GGA-PBE run on tetragonal InGa₃Al₂N₆ (space group P4̄m2, No. 115), +3% biaxial strain in the (001) plane (remark: without LO-TO splitting) finished: highest Γ-point phonon frequency = 706 cm⁻¹
GGA-PBE run on CrBr₃, freestanding sheet, +1% biaxial strain in its plane finished: IP = 6.33 eV
PBE+D3(BJ) run on monoclinic ordered InTe₀.₅Se₀.₅ (space group Cm, No. 8), -3.6% biaxial strain in the (001) plane, other dimensions held finished: average nearest-neighbor distance = 2.694 Å, smallest first-neighbour distance of indium = 2.639 Å, maximum distance from In to its first-shell neighbors = 2.812 Å
rigid-ion Morse (force field) run on SrCaTi2O6 (space group Cmmm), +1% biaxial strain in the (001) plane finished: atomic volume = 11.8 Å³/atom
SevenNet-l3i5 (machine-learned potential) run on trigonal Au₃P (space group P3̄m1, No. 164) (remark: without LO-TO splitting) finished: highest Γ-point phonon frequency = 216 cm⁻¹
HSE03 run on Na3As (space group Fm-3m) finished: calculated band gap E_g = 0.70 eV
r²SCAN run on trigonal MgGeN₂ (space group P3m1, No. 156) finished: polycrystalline shear modulus in the Voigt-Reuss-Hill approximation = 78.69 GPa, Young's modulus (Voigt–Reuss–Hill average) = 199.7 GPa, elastic constant C11 = 269.7 GPa, elastic constant C12 = 98.98 GPa, elastic constant C13 = 66.91 GPa
GGA-PBE run on monoclinic Ga₂AlP₃ (space group Cm, No. 8), Cm order with 39% unlike pairs finished: atomic volume = 21.2 Å³/atom
GGA-PBEsol run on rhombohedral BiGaO₃ (space group R3c, No. 161), -2.25% biaxial strain in the (0001) plane finished: lattice parameter along the a axis = 5.400 Å, c = 13.88 Å, theoretical density = 9.284 g/cm^3, average nearest-neighbor distance = 1.999 Å, smallest first-neighbour distance of bismuth = 2.320 Å, maximum distance from Bi to its first-shell neighbors = 2.427 Å
GGA-PBEsol run on trigonal VRuSi (space group P31m, No. 157), on the lattice of WRuSi finished: magnetization M = 0.16 μB per atom
DFT-LDA run on tetragonal Hf₃NbO₈ (space group P4̄m2, No. 115) (remark: doubtful: it includes the strain energy of another functional's geometry) finished: heat of formation = -3.61 eV/atom
MACE-MPA-0 (machine-learned potential) run on KLiNb2S6 (space group R32) (remark: without LO-TO splitting) finished: highest Γ-point phonon frequency = 389 cm⁻¹
GGA-PBE run on orthorhombic WPO₅ (space group Pnma, No. 62), -0.5% biaxial strain in the (001) plane (remark: doubtful) finished: DOS near E_F (about ±0.4 eV) = 0.361 states/eV per atom
rev-vdW-DF2 run on SnGeS2 (space group Cc) finished: theoretical density = 4.634 g/cm^3, average nearest-neighbor distance = 2.503 Å, lattice parameter along the a axis = 7.752 Å, b lattice parameter = 8.596 Å, c = 10.99 Å, β angle of the conventional unit cell = 90.80 deg
PET-OMAD-S (machine-learned potential) run on monoclinic Na₂TiO₃ (space group C2/c, No. 15), +0.5% uniaxial strain along [001] finished: strain energy = 0.135 meV per atom, longitudinal stress in uniaxial tension (+) or compression (−) = 0.802 GPa
HSE06@PBE run on rutile SnO2 (space group P42/mnm), +0.5% biaxial strain in the (001) plane finished: calculated E_g (direct) = 2.296 eV [observed: unstrained SnO2 (P42/mnm): band gap 3.6 eV (300 K, optical)]